| compound | symmetry | case | theory | remark | result | experiment |
|---|---|---|---|---|---|---|
| PbSnSeTe | #123 | - | SevenNet-l3i5 (machine-learned potential) | - | V/N 31.8 Å³/atom | - |
| Sb2Se2Te | - | sheet, two layers, parallel, Se over Te | r2SCAN+D3(BJ) | - | a 4.103 Å; average nearest-neighbour interatomic distance 2.871 Å; distance between the outermost atomic planes 16.97 Å; spacing d between monolayer centers in the bilayer 9.848 Å | - |
| FeSeS | #10 | SL with (m, n) = (1, 1) | PET-OMat-S+D3(BJ) (machine-learned potential) | - | K0 149 GPa | - |
| TiSSe | - | atomically thin sheet, parallel bilayer, Se-on-Ti stacking | vdW-DF-cx | doubtful | E_vac − EF 5.57 eV | - |
| ordered Cd0.5Hg0.5S0.5Se0.5 | #160 | - | GGA-PBE | - | E_f -0.39 eV/atom | - |
| ordered ZnSn0.5Si0.5O3 | #146 | - | GGA-PBEsol | - | V/N 9.9 Å³/atom | - |
| TiGaAl2Sb2As2 | #115 | SL with (m, n) = (2, 2) | r²SCAN | doubtful: it includes the strain energy of another functional's geometry | E_f -0.33 eV/atom | - |
| Mn6InGaC2 | Fm-3m | 1 + 1 superlattice | LDA | - | theoretical bandgap energy 0.00 eV | - |
| ordered Cd0.25Zn0.75Se0.25S0.25Te0.5 | #156 | SL with (m, n) = (3, 3) | LDA | - | V/N 24.8 Å³/atom | - |
| TaSiC2 | P63mc | - | PET-OMAD-S (machine-learned potential) | - | V/N 12.2 Å³/atom | - |
| fcc iridium | #225 | - | LDA (VWN) | - | N(E) within ~0.4 eV of EF 0.984 states/eV per atom; direction-averaged Drude plasma frequency 10.43 eV; ⟨ρλ⟩ (orientational average) 3.735 10⁻¹⁶ Ω m² | Ir (Fm-3m): product of resistivity and mean free path = 3.8 10⁻¹⁶ Ω m² (film, 295 K, by Fuchs' model, Fuchs-Sondheimer fit of resistivity against thickness) |
| Ag2CuIn | #25 | - | WC | - | theoretical bandgap energy 0.00 eV | - |
| gallium monosulfide (GaS) | - | atomically thin sheet | HSE06@PBE | - | theoretical bandgap energy 3.29 eV | - |
| ScSbSe2Te | - | atomically thin sheet, 2L, θ = 180°, Te atop Se | PBE+D3(BJ) | doubtful | CBM depth below vacuum 3.90 eV | - |
| CuNiMnIn | P4/nmm | 1 + 1 superlattice | PET-OMat-S (machine-learned potential) | - | E_f -0.02 eV/atom | - |
| ordered Al0.5In0.5BN2 | #156 | SL with (m, n) = (1, 1) | MACE-MPA-0 (machine-learned potential) | - | K0 197 GPa | - |
| Sc2SeTe2 | - | atomically thin sheet, parallel bilayer, Te-on-Sc stacking | LDA | doubtful | ionisation energy 5.61 eV | - |
| NiAs-type molybdenum mononitride | #194 | - | PW91 | - | N(E) within ~0.4 eV of EF 0.493 states/eV per atom | - |
| ordered Mo0.5W0.5GeSi | #38 | SL with (m, n) = (1, 1) | PET-OMat-S (machine-learned potential) | - | polycrystalline shear modulus in the Voigt-Reuss-Hill approximation 137.2 GPa; VRH-averaged elastic modulus E 328.4 GPa; highest Γ-point phonon frequency of the simulation cell 352.6 cm^-1; ν_VRH 0.197; polycrystalline longitudinal sound velocity 6.289 km/s; transverse sound velocity vt of the polycrystalline aggregate 3.863 km/s | - |
| Janus SnSSe | #156 | - | LDA | - | c44 16.59 GPa; ν_VRH 0.283 | - |
| CuGaSeS | #81 | SL with (m, n) = (2, 2) | GGA-PBE | - | K0 67 GPa | - |
| AgAuCu2Sn2 | #123 | SL with (m, n) = (2, 2) | LAK | - | N(E) within ~0.4 eV of EF 0.316 states/eV per atom | - |
| zinc-blende SiGe | F-43m | 1 + 1 superlattice | GGA-PBE | - | mass density 3.815 g/cm3; average nearest-neighbour interatomic distance 2.424 Å; a 5.597 Å; average bond length from Si to its 4 closest atoms 2.424 Å; average bond length from Ge to its 4 closest atoms 2.424 Å | - |
| MgGeAs2 | I-42d | - | HSE06@PBE | - | theoretical bandgap energy 1.42 eV | - |
| Pd4BiAs2PBr4 | #1 | SL with (m, n) = (1, 1) | GGA-PBE | - | V/N 24.1 Å³/atom | - |
| Al2AsP | Pmmn | 4 + 4 superlattice | GGA-PBE | - | V/N 17.5 Å³/atom | - |
| tantalum(III) nitride (TaN) | #109 | - | GGA-PBEsol | - | E_f -1.33 eV/atom | TaN (hexagonal): formation enthalpy = -251 kJ/mol (298 K) |
| cubic BaTiO3 | Pm-3m | - | r²SCAN | doubtful | hole effective mass (harmonic mean over directions) 1.192 m₀ | - |
| TaWN | #166 | SL with (m, n) = (2, 2) | LDA | - | theoretical bandgap energy 0.00 eV | - |
| NbWGeSi3 | Cm | - | r²SCAN | - | a 8.686 Å; unit-cell parameter b 3.270 Å; unit-cell edge length c 6.555 Å; mass density 8.337 g/cm3; average nearest-neighbour interatomic distance 2.640 Å; interaxial angle β in the conventional cell 111.9 deg | - |
| Y2Te2Se | - | atomically thin sheet, bilayer, 180° twist, Te on top of Te | HSE | - | theoretical smallest direct gap 1.915 eV | - |
| indium(II) selenide (InSe) | - | atomically thin sheet | HSEsol | - | ionisation energy 6.58 eV | - |